Calculated properties

Q: What does r2SCAN meta-GGA give for Pt<sub>2</sub>Lu<sub>2</sub>La [No. 156]?
A: The formation energy is -1.1 eV/atom.

Task: estimate the r2SCAN meta-GGA result for VO2 [I41/amd] (no spin).
Answer: calculated band gap 0.0 eV
Experiment gives VO2 (P21/c) a band gap of 0.6 eV.

Q: What does HSE06 hybrid DFT give for vacancy-ordered double perovskite Rb2PbCl6 [Fm-3m]?
A: The volume is 32 Å³/atom.
Experiment gives it a volume of 29.63 Å³/atom (diffraction).

Task: estimate the r2SCAN+U result for Cs<sub>3</sub>NiO<sub>6</sub> [No. 2].
Answer: calculated band gap 0.8 eV